With r²SCAN, we obtain for B$_{5}$PAsSb$_{3}$ (No. 160) (+1.5% equibiaxial strain in (10$\bar{1}$0), other strain components zero) a lowest optical phonon frequency at Γ (imaginary shown as negative) of 71.79 cm^-1. With GGA-PBEsol, we obtain for CdIn$_{2}$GeSbAs$_{3}$ (No. 8) (-1.5% [010] uniaxial strain) a lowest optical phonon frequency at Γ (imaginary shown as negative) of 39.81 cm^-1. With GGA-PBEsol, we obtain for NiZn$_{3}$ (No. 139) (with the lattice vectors of NiAu$_{3}$) a density of states within about 0.2 eV of the Fermi energy of 0.416 states/eV per atom, an average Fermi velocity of 7.476 10⁵ m/s, a largest on-site spin moment of 0.000 Bohr magnetons, a direction-averaged Drude plasma frequency of 6.579 eV, a Drude plasma frequency for light polarized in the basal plane of 6.761 eV and an intraband plasma energy for polarisation parallel to the c axis of 6.200 eV. Calculations on Tl$_{3}$SO$_{4}$F (No. 215) (with the lattice vectors of Cs$_{3}$SO$_{4}$F) with HSE (remark: without LO-TO splitting) yield a highest Γ-point phonon frequency of 1036 cm^-1. With HSE, we obtain for InGaN$_{2}$ (No. 156) (at 3 GPa) an average volume per atom of 13 Å³ per atom. With TPSS, we obtain for Ta7Mo (Cmmm) a density of states within about 0.2 eV of the Fermi energy of 1.183 states/eV per atom. Experimentally, Ba2Mg3Al (P63/mmc) has a volume of 29.41 Å³/atom (293 K, diffraction). With r2SCAN+SOC, we obtain for Ba$_{2}$Mg$_{3}$Al (No. 166) an average volume per atom of 32 Å³ per atom. With r²SCAN, we obtain for CaMgAgY (No. 216) a bulk modulus K of 43 GPa. With HSE, we obtain for HfPdCuSn (No. 216) a lowest optical phonon frequency at Γ (imaginary shown as negative) of 113.9 cm^-1. With SevenNet-0 (machine-learned potential), we obtain for TaMoRh$_{6}$ (No. 187) a formation energy from the elements of -0.4 eV per atom. With r²SCAN, we obtain for NaZr$_{2}$N$_{3}$ (No. 164) a lattice parameter a of 3.278 Å, a unit-cell parameter c of 8.340 Å, a crystallographic density D$_{x}$ of 5.295 g/cm³, a nearest-neighbor distance averaged over all atoms of 2.246 Å and a mean bond length at the Zr site for 6-fold coordination of 2.252 Å. Calculations on Zn$_{2}$Sn$_{2}$AsBiSb$_{2}$ (No. 5) with r2SCAN+D3(BJ)+SOC yield an average volume per atom of 30 Å³ per atom. With GGA-PBEsol, we obtain for Cd$_{4}$S$_{2}$SeTe (No. 8) a lattice parameter a of 15.80 Å, a unit-cell parameter b of 4.289 Å, a unit-cell parameter c of 7.397 Å, a crystallographic density D$_{x}$ of 5.393 g/cm³, a nearest-neighbor distance averaged over all atoms of 2.580 Å and an angle β between the conventional lattice vectors a and c of 117.7 degrees. With r²SCAN, we obtain for Hg$_{2}$As$_{3}$Br (No. 15) an average volume per atom of 26 Å³ per atom. Calculations on TiZn$_{2}$Ge (No. 123) with HSE yield a bulk modulus K of 114 GPa. With GFN1-xTB (tight binding), we obtain for In7P2As3Sb2 (R3m) (-0.75% uniaxial strain along [1-100]) a strain energy of 0.175 meV/atom and a σ (uniaxial, tension positive) of -0.263 GPa. In experiments on unstrained AlP (F-43m), the static permittivity is 9.8 (300 K). Calculations on aluminum phosphide (No. 136) (+3% equibiaxial strain in (100), other strain components zero) with SG4 yield an ε(0) of 11. Calculations on VWMoRu (No. 216) with MS2 yield a formation energy from the elements of -0.1 eV per atom. Calculations on delafossite LaCuO2 (R-3m) (+3% uniaxial strain along [11-20]) with r²SCAN yield a strain energy of 5.838 meV/atom and a σ (uniaxial, tension positive) of 3.433 GPa. Calculations on AgCuSb2S4 (I-42m) with GGA-PBEsol yield a lowest optical phonon frequency at Γ (imaginary shown as negative) of -65.33 cm^-1. Calculations on Hg4ZnS5 (I-4m2) (-0.5% uniaxial strain along [100]) with Stillinger-Weber (force field) yield an average volume per atom of 24 Å³ per atom. With rVV10, we obtain for Rh4S3OCl4 (P3m1) a harmonic mean of the directional hole effective masses of 1.695 m0, a Voigt–Reuss–Hill shear modulus of 20.94 GPa, a Hill Young's modulus E$_{H}$ of 53.97 GPa, a c$_{11}$ of 130.1 GPa and a c$_{12}$ of 37.33 GPa. As measured, AgAlO2 (orthorhombic β, Pna21) has a band gap of 2.95 eV. With r2SCAN+D3(BJ), we obtain for silver aluminate (No. 156) a calculated band-gap energy of 1.8 eV. Calculations on Cu$_{3}$Ag (No. 139) with HSEsol yield a calculated band-gap energy of 0.0 eV.